{"compound": "Rb2BaZn3F12", "space_group": "No. 166", "method": "HSE", "maximum absolute site-projected moment within Zn spheres [μB]": 0.21, "maximum absolute site-projected moment within F spheres [μB]": 0.16}
{"compound": "KLi2VCl6", "space_group": "R-3", "method": "HSE", "maximum absolute site-projected moment within V spheres [μB]": 1.76}
{"compound": "Na5Np3O12", "space_group": "No. 189", "method": "HSE", "maximum absolute site-projected moment within Np spheres [μB]": 0.89}
{"compound": "CsCeCu2Cl8", "space_group": "No. 12", "method": "HSE", "maximum absolute site-projected moment within Ce spheres [μB]": 0.99, "maximum absolute site-projected moment within Cu spheres [μB]": 0.67}
{"compound": "CoP2O6", "space_group": "No. 15", "method": "HSE", "maximum absolute site-projected moment within Co spheres [μB]": 2.64}
{"compound": "chalcocyanite (CuSO4)", "method": "HSE", "maximum absolute site-projected moment within Cu spheres [μB]": 0.80, "expt.": "ordered moment = 0.8 μB (CuSO4 type, for Cu, neutron diffraction)"}
{"compound": "Li2Co3MnO8", "space_group": "No. 12", "method": "HSE", "maximum absolute site-projected moment within Mn spheres [μB]": 2.66, "maximum absolute site-projected moment within Co spheres [μB]": 1.05}
{"compound": "AgSb2O6", "space_group": "No. 12", "method": "HSE", "maximum absolute site-projected moment within Ag spheres [μB]": 0.56}
{"compound": "AgZn2WO6", "space_group": "No. 14", "method": "HSE", "maximum absolute site-projected moment within Ag spheres [μB]": 0.47}
{"compound": "CuH4P2O6", "space_group": "No. 14", "method": "HSE", "maximum absolute site-projected moment within Cu spheres [μB]": 0.79}
{"compound": "MnFe7(PO4)8", "space_group": "No. 6", "method": "HSE", "maximum absolute site-projected moment within Fe spheres [μB]": 4.02, "maximum absolute site-projected moment within Mn spheres [μB]": 3.28}
{"compound": "La2Ni2O5", "space_group": "No. 15", "method": "HSE", "maximum absolute site-projected moment within Ni spheres [μB]": 1.65}
{"compound": "Ba3Fe2TiO9", "space_group": "P-3m1", "method": "HSE", "maximum absolute site-projected moment within Fe spheres [μB]": 4.07, "maximum absolute site-projected moment within O spheres [μB]": 0.12}
{"compound": "Ce2SeF4", "space_group": "R-3m", "method": "HSE", "maximum absolute site-projected moment within Ce spheres [μB]": 0.95}
{"compound": "NaTl2CrF6", "space_group": "No. 225", "method": "HSE", "maximum absolute site-projected moment within Cr spheres [μB]": 2.44}
{"compound": "AcPa2O6", "space_group": "P-3m1", "method": "HSE", "maximum absolute site-projected moment within Pa spheres [μB]": 0.39}
{"compound": "Li2Tl3MoF9", "space_group": "No. 164", "method": "HSE", "maximum absolute site-projected moment within Mo spheres [μB]": 1.12}
{"compound": "Er6CoBr10", "space_group": "P-1", "method": "HSE", "remark": "4f moments left out", "maximum absolute site-projected moment within Co spheres [μB]": 0.91}
{"compound": "Li3Ni2OsO6", "space_group": "No. 12", "method": "HSE", "maximum absolute site-projected moment within Ni spheres [μB]": 1.67, "maximum absolute site-projected moment within Os spheres [μB]": 1.49}
{"compound": "K2UMoO6", "space_group": "No. 139", "method": "HSE", "maximum absolute site-projected moment within Mo spheres [μB]": 1.00}
{"compound": "TlCu6O8I", "space_group": "No. 225", "method": "HSE", "maximum absolute site-projected moment within Cu spheres [μB]": 0.57}
{"compound": "CsTlWCl6", "space_group": "P312", "method": "HSE", "maximum absolute site-projected moment within W spheres [μB]": 1.23}
{"compound": "K3NaFe2O8", "space_group": "P-3m1", "method": "HSE", "maximum absolute site-projected moment within Fe spheres [μB]": 1.44}
{"compound": "MnTcO4Cl", "space_group": "No. 12", "method": "HSE", "maximum absolute site-projected moment within Mn spheres [μB]": 4.22}
{"compound": "Eu2Fe(BO3)2", "space_group": "No. 12", "method": "HSE", "maximum absolute site-projected moment within Eu spheres [μB]": 6.81, "maximum absolute site-projected moment within Fe spheres [μB]": 3.49}
{"compound": "LaRuF6", "space_group": "No. 225", "method": "HSE", "maximum absolute site-projected moment within Ru spheres [μB]": 0.65}
{"compound": "Ca2MnWO6", "space_group": "No. 14", "method": "HSE", "maximum absolute site-projected moment within Mn spheres [μB]": 4.21, "expt.": "ordered moment = 4.91 μB (for Mn, 1.9 K, neutron powder diffraction)"}
{"compound": "Ni2CoSe4", "space_group": "No. 2", "method": "HSE", "maximum absolute site-projected moment within Ni spheres [μB]": 1.19, "maximum absolute site-projected moment within Co spheres [μB]": 0.42, "maximum absolute site-projected moment within Se spheres [μB]": 0.11}
{"compound": "K3Ag2FeF9", "space_group": "C2/m", "method": "HSE", "maximum absolute site-projected moment within Fe spheres [μB]": 4.10, "maximum absolute site-projected moment within Ag spheres [μB]": 0.30, "maximum absolute site-projected moment within F spheres [μB]": 0.20}
{"compound": "Y2VO5", "space_group": "P212121", "method": "HSE", "maximum absolute site-projected moment within V spheres [μB]": 0.75}
{"compound": "RbTl2CrCl6", "space_group": "No. 14", "method": "HSE", "maximum absolute site-projected moment within Cr spheres [μB]": 2.77}
{"compound": "LiMnCrF6", "space_group": "No. 163", "method": "HSE", "maximum absolute site-projected moment within Mn spheres [μB]": 4.29, "maximum absolute site-projected moment within Cr spheres [μB]": 2.44}